Calculations on AlB2-type MgB2 (P6/mmm) (at 20 GPa) with WC yield a V/N of 8.7 A^3/atom. Experiment gives MgB2 (P6/mmm) at ambient pressure a volume of 9.68 Å³/atom (diffraction).